Simulation summary

r2SCAN predicts that monoclinic Ca2CrTaO6 (calcium chromium tantalum oxide) in C2/m, no. 12 has a volume of 11.6 Å³/atom. r2SCAN gives Be2CuScTe4 in I-42m a volume of 26.5 Å³/atom. r2SCAN predicts that CuAl2-type In2Ag (uniaxial strain ∥ [110]: +1%) has a volume of 22.5 Å³/atom. Experimentally, unstrained In2Ag (I4/mcm) has a volume of 22.17 Å³/atom (diffraction). PBEsol predicts that trigonal RbZnInCl6 (rubidium zinc indium chloride) in P312, no. 149 has a volume of 29.0 Å³/atom. PBEsol predicts that orthorhombic Cr2CoB2 (chromium cobalt boride) in Immm, no. 71 has a volume of 8.6 Å³/atom. PBEsol gives tetragonal Ti3RuCoCu intermetallic in I4/mmm, no. 139 (+1.5% (001) biaxial strain) a volume of 13.8 Å³/atom. PBEsol predicts that tetragonal CuNpPO in P4/nmm, no. 129 has a volume of 13.9 Å³/atom. In the lab, it shows a volume of 14.57 Å³/atom (100 K, diffraction). LDA predicts that BaSrHg2P2 in P-3m1 has a volume of 25.2 Å³/atom. PBEsol gives tetragonal Co2PtPd intermetallic in P4/nmm, no. 129 a volume of 12.8 Å³/atom. CHGNet 0.3.0 (machine-learned potential) predicts that trigonal Hg2ZnSSe2 in P3m1, no. 156 (at p = 3 GPa) has a volume of 22.5 Å³/atom. TM gives cubic ordered PuAs0.75P0.25 in Pm-3m, no. 221 a volume of 23.6 Å³/atom. r2SCAN gives rhombohedral Nb2TiZr2N5 (niobium titanium zirconium nitride) in R3m, no. 160 a volume of 11.0 Å³/atom. r2SCAN predicts that rhombohedral MgFeSn2O6 (magnesium iron tin oxide) in R3, no. 146 has a volume of 11.5 Å³/atom. r2SCAN+rVV10 predicts that cubic MnKCl3 (-3% (111) biaxial strain) has a volume of 23.6 Å³/atom. r2SCAN gives Ti2MnIn in P4/mmm (at 4 GPa) a volume of 15.5 Å³/atom. PBEsol gives monoclinic HgMn4S4Te in Cm, no. 8 a volume of 23.2 Å³/atom. r2SCAN+D3(BJ)-ATM gives orthorhombic AgTeS2 in Pmn21, no. 31 (at p = 4 GPa) a volume of 21.8 Å³/atom. MACE-MPA-0 (machine-learned potential) gives tetragonal TaZnTl2 intermetallic in P4/mmm, no. 123 a volume of 19.9 Å³/atom. MACE-MPA-0 (machine-learned potential) gives tetragonal HfFe2B2 (hafnium iron boride) in I4/mmm, no. 139 (+0.75% (001) biaxial strain) a volume of 10.5 Å³/atom. PBEsol predicts that orthorhombic Zn5Ir6Al intermetallic in Immm, no. 71 (uniaxial strain ∥ [100]: -2%) has a volume of 13.3 Å³/atom. MACE-MPA-0 (machine-learned potential) predicts that rhombohedral Pb3Cd2Se5 (lead cadmium selenide) in R-3m, no. 166 has a volume of 27.4 Å³/atom. rVV10 gives rhombohedral BiAsSe3 in R3m, no. 160 a volume of 26.9 Å³/atom. HSE06 gives orthorhombic RuSb4 (ruthenium antimonide) in C2221, no. 20 a volume of 25.0 Å³/atom. LDA predicts that cubic Hf4IrRh3As4 (hafnium iridium rhodium arsenide) in P-43m, no. 215 has a volume of 17.9 Å³/atom.